1. Pb2FeTaO6 (space group Fm-3m, #225), opposite spins on successive (001) layers: r2SCAN calculated band gap 1.24 eV
2. Ni6GaSn (space group P-6m2, #187), +3.6% isotropic strain within the (0001) plane: LDA calculated band gap 0.00 eV
3. ordered Ge0.5Si0.5C (space group P-6m2, #187), uniaxial [0001] strain of +1%: PBEsol+D3(BJ)-ATM calculated band gap 1.25 eV
4. FePd6In (space group P4/mmm, #123), at the lattice parameters of FePd6Au: PBE calculated band gap 0.00 eV
5. ScAlN2 (space group P3m1), +3% biaxial strain in the (0001) plane: GW (G0W0@LDA) calculated band gap 3.63 eV
6. BaSrTi2O6 (space group P4/mmm, #123), uniaxial [001] strain of +0.75%: PBE calculated band gap 1.75 eV [experiment: BaSrTi2O6 (alloy, Pm-3m): band gap 3.46 eV (film, optical absorption edge)]
7. tetragonal perovskite SrZrO3, uniaxial [110] strain of -1%: PBE0@PBE calculated band gap 6.24 eV
8. Ni (space group Fm-3m), -0.8% uniaxial strain along [001]: PBEsol calculated band gap 0.00 eV [experiment: unstrained Ni (Fm-3m): band gap 0 eV (a metal, no gap)]